Calculated properties

crystal; symmetry; case; functional; theoretical bandgap [eV]; observed
wurtzite AlSb; P63mc; +0.75% biaxial strain in the (0001) plane; HSE06@PBE; 1.5; unstrained AlSb (F-43m): band gap 1.58 eV (indirect)
In8GeSiO16; P-1, #2; under 2 GPa pressure; HSE06@PBE; 2.7; -
YSeH; P-6m2; +1% biaxial strain in the (0001) plane; revPBE; 1.5; -
InCl3; -; sheet; PBE0@PBE; 6.2; -
RbYCdN2; P222, #16; (100) plane strained biaxially by +2.4%; DFT (LDA); 0.2; -
KYS2; R-3m, #166; -; PW91; 2.4; KYS2 (R-3m): band gap 4.01 eV (doped, band edge in photoluminescence excitation)
TiNF; F-43m, #216; with the lattice vectors of ZrNF; PBE+U; 1.8; -
Th2CeO6; Immm, #71; uniaxial [001] strain of +0.8%; DFT-PBEsol; 1.9; -